Relaxed structures from a DFT study of Ir on Si's site in Si3N4 (P31c)

They can include metastable forms and reference structures, such as a clean host or a free molecule. Learned potentials proposed many of the starting structures, and made any amorphous part.

A periodic cell (IrN48Si35, charge +3, net moment 2 μB), relaxed in DD-RSH-CAM with forces of up to 0.27 eV/Å left:
84
Lattice="3.8763 -6.7139 5.6197 -7.7525 0 5.6197 -3.8763 -6.7139 -5.6197" pbc="T T T"
N -3.89 -6.742 -3.93
N -2.684 -8.873 -2.608
N -6.333 -6.667 -2.579
N -2.596 -4.623 -2.583
N -1.733 -11.223 -1.407
N -5.038 -9.354 -1.274
N -1.039 -6.394 -1.27
N -1.173 -2.618 -1.263
Si -3.594 -8.442 -1.223
N -8.814 -6.362 -1.244
N -5.587 -4.413 -1.22
Si -5.534 -6.142 -1.13
Si -2.556 -5.58 -1.134
N -3.873 -6.733 -1.049
Ir -1.07 -10.148 -0.003
Si -6.208 -9.606 -0.01
Si -8.013 -7.263 0.01
Si -0.19 -7.118 0.014
Si -5.228 -3.257 0.02
Si -2.317 -2.87 0.01
N -2.574 -8.871 0.192
N -6.356 -6.758 0.232
N -2.692 -4.564 0.226
N -5.551 -9.045 1.521
N -8.819 -6.991 1.535
N -1.035 -7.023 1.519
N -5.052 -4.087 1.54
N -1.706 -2.314 1.545
Si -10.318 -7.854 1.631
Si 0.328 -11.794 1.726
N -1.159 -10.862 1.7
Si -2.508 -7.862 1.689
Si -5.586 -7.332 1.653
N -3.885 -6.723 1.68
Si -3.574 -4.938 1.655
Si -1.658 -0.592 1.654
N -3.902 -11.204 2.514
N -7.758 -4.474 2.507
N -0.042 -4.5 2.461
Si 1.512 -3.847 2.731
Si -4.119 -12.886 2.832
Si -5.248 -10.179 2.796
Si -0.233 -6.17 2.824
Si -7.998 -6.146 2.803
Si -6.195 -3.812 2.808
Si -9.082 -3.433 2.839
Si -1.361 -3.447 2.798
Si -2.376 -10.577 2.913
N -6.539 -11.311 3.012
N -2.675 -8.879 3.023
N -6.359 -6.698 3.03
N 1.39 -6.74 3.002
N -2.631 -4.602 3.025
N -6.576 -2.138 3.016
N -5.007 -9.365 4.333
N -3.881 -6.717 4.321
N -1.035 -6.413 4.343
N -5.566 -4.389 4.323
Si -6.493 -12.317 4.408
Si -3.551 -8.425 4.449
Si 2.233 -6.242 4.413
Si -5.517 -6.103 4.419
Si -2.546 -5.578 4.443
Si -7.44 -1.727 4.454
N -0.01 -8.947 5.326
N -7.629 -8.812 5.314
N -3.889 -2.225 5.321
Si -6.085 -9.571 5.628
Si -0.235 -7.267 5.636
Si -5.228 -3.271 5.603
N -6.841 -11.194 5.766
N -2.623 -8.799 5.827
N 1.42 -6.752 5.833
N -6.293 -6.699 5.833
N -2.705 -4.576 5.819
N -6.501 -2.113 5.831
N -5.061 -4.101 7.123
N -5.543 -9.04 7.157
N -1.032 -7.017 7.168
N -3.88 -6.712 7.22
Si -3.592 -5.007 7.24
Si -2.56 -7.83 7.266
Si -5.497 -7.294 7.254
N -3.886 -6.747 10.069

A periodic cell (IrN48Si35, charge -1, net moment 2 μB), relaxed in DD-RSH-CAM:
84
Lattice="3.8763 -6.7139 5.6197 -7.7525 0 5.6197 -3.8763 -6.7139 -5.6197" pbc="T T T"
N -3.869 -6.753 -3.981
N -2.701 -8.882 -2.623
N -6.366 -6.711 -2.562
N -2.599 -4.603 -2.606
N -5.028 -9.338 -1.275
N -1.023 -6.317 -1.272
N -1.168 -2.627 -1.273
Si -3.531 -8.426 -1.165
N -3.884 -6.7 -1.186
N -8.827 -6.364 -1.231
Si -5.52 -6.139 -1.15
Si -2.573 -5.57 -1.163
N -5.65 -4.407 -1.169
Si -6.176 -9.583 0
Si -7.99 -7.252 0.017
Si -0.201 -7.148 -0.003
Si -5.241 -3.266 0.041
Si -2.32 -2.872 0.014
Ir -1.036 -10.081 0.061
N -2.6 -8.758 0.193
N -6.338 -6.755 0.231
N -2.705 -4.557 0.217
N -5.578 -9.021 1.548
N -8.792 -7.007 1.548
N -1.032 -6.998 1.522
N -1.699 -2.311 1.543
Si -10.315 -7.86 1.641
Si -2.546 -7.851 1.609
N -5.031 -4.079 1.561
Si 0.262 -11.769 1.718
Si -5.504 -7.285 1.655
N -3.878 -6.71 1.656
Si -3.567 -5.013 1.653
Si -1.646 -0.568 1.653
N -1.247 -11.063 1.793
N -7.751 -4.456 2.486
N -0.034 -4.499 2.45
N -3.915 -11.191 2.552
Si -4.123 -12.867 2.846
Si -5.241 -10.15 2.82
Si -0.236 -6.177 2.813
Si -7.977 -6.137 2.815
Si 1.54 -3.858 2.764
Si -6.186 -3.812 2.807
Si -9.099 -3.426 2.802
Si -1.343 -3.443 2.81
Si -2.357 -10.555 2.907
N -6.529 -11.301 3.022
N -2.661 -8.846 3.026
N 1.353 -6.823 3.017
N -6.324 -6.648 3.028
N -2.628 -4.598 3.029
N -6.571 -2.131 3.017
N 2.147 -4.571 4.138
N -4.977 -9.351 4.347
N -5.554 -4.37 4.322
Si -6.518 -12.287 4.442
Si -3.535 -8.395 4.444
N -1.036 -6.402 4.357
Si 2.204 -6.203 4.396
N -3.874 -6.699 4.46
Si -5.495 -6.097 4.454
Si -2.558 -5.576 4.456
Si -7.446 -1.709 4.453
N -7.562 -8.7 5.097
N -0.02 -8.951 5.34
N -3.872 -2.213 5.309
Si -6.157 -9.517 5.585
Si -0.235 -7.265 5.639
Si -5.213 -3.254 5.597
N -6.788 -11.182 5.793
N -2.618 -8.787 5.846
N 1.416 -6.779 5.828
N -2.688 -4.555 5.833
N -6.486 -2.102 5.815
N -6.307 -6.609 5.87
N -5.544 -9.019 7.127
N -5.048 -4.072 7.104
N -1.041 -7.003 7.175
Si -2.576 -7.809 7.271
Si -5.521 -7.278 7.253
N -3.891 -6.691 7.277
Si -3.593 -4.986 7.258
N -3.899 -6.743 10.072

A periodic cell (IrN48Si35, charge -3, net moment 2 μB), relaxed in DD-RSH-CAM with forces of up to 0.15 eV/Å left:
84
Lattice="3.8763 -6.7139 5.6197 -7.7525 0 5.6197 -3.8763 -6.7139 -5.6197" pbc="T T T"
N -3.726 -6.817 -4.05
Si -5.461 -6.99 -3.971
N -2.662 -8.867 -2.605
N -2.621 -4.563 -2.623
N -6.427 -6.818 -2.505
N -1.706 -11.217 -1.347
N -5.012 -9.312 -1.276
N -3.922 -6.629 -1.251
N -8.819 -6.451 -1.272
N -1.044 -6.346 -1.282
N -5.655 -4.34 -1.267
N -1.162 -2.609 -1.274
Si -3.547 -8.344 -1.197
Si -5.551 -6.075 -1.201
Si -2.587 -5.537 -1.186
Si -6.144 -9.585 -0.003
Si -7.954 -7.271 -0.009
Si -0.268 -7.264 0.002
Si -5.262 -3.248 -0.017
Si -2.306 -2.807 0.041
N -2.65 -8.527 0.158
N -6.325 -6.715 0.215
N -2.695 -4.519 0.206
Ir -1.375 -10.164 0.547
N -5.569 -9.006 1.545
N -8.722 -7.063 1.539
N -1.051 -6.944 1.544
N -5.048 -4.048 1.527
N -1.678 -2.225 1.539
Si 0.349 -11.817 1.617
Si -10.241 -7.919 1.623
Si -2.578 -7.788 1.631
Si -5.504 -7.259 1.639
Si -3.568 -4.959 1.639
N -3.904 -6.636 1.681
N -1.342 -11.767 1.849
N -3.927 -11.21 2.548
N -7.752 -4.465 2.509
N -0.008 -4.449 2.495
Si -2.316 -10.552 2.686
Si -4.122 -12.899 2.838
Si -5.23 -10.144 2.832
Si -7.981 -6.153 2.818
Si -0.229 -6.128 2.804
Si -6.188 -3.809 2.799
Si -9.1 -3.416 2.801
Si -1.336 -3.369 2.783
Si 1.581 -3.838 2.862
N -6.511 -11.317 3.027
N -2.748 -8.819 3.016
N -6.332 -6.655 3.023
N 1.38 -6.747 2.991
N -2.624 -4.553 3.02
N -6.573 -2.13 3.007
N -1.039 -6.382 4.343
N -5.542 -4.384 4.314
N -5.053 -9.315 4.351
Si -3.59 -8.397 4.441
Si 2.222 -6.152 4.398
Si -2.564 -5.561 4.435
Si -6.453 -12.305 4.458
N -3.885 -6.682 4.466
Si -5.516 -6.118 4.453
Si -7.437 -1.7 4.454
N -7.699 -8.87 5.305
N -0.03 -8.938 5.319
N -3.844 -2.239 5.313
Si -6.224 -9.597 5.629
Si -0.233 -7.258 5.617
Si -5.184 -3.285 5.603
N -2.644 -8.783 5.828
N 1.411 -6.802 5.768
N -6.349 -6.67 5.834
N -2.679 -4.556 5.831
N -6.451 -2.141 5.789
N -6.428 -11.319 5.85
N -5.523 -9.015 7.136
N -1.054 -7.004 7.148
N -5.035 -4.077 7.14
Si -5.534 -7.283 7.229
Si -2.584 -7.814 7.252
N -3.897 -6.691 7.26
Si -3.574 -4.992 7.266
N -3.882 -6.729 10.054
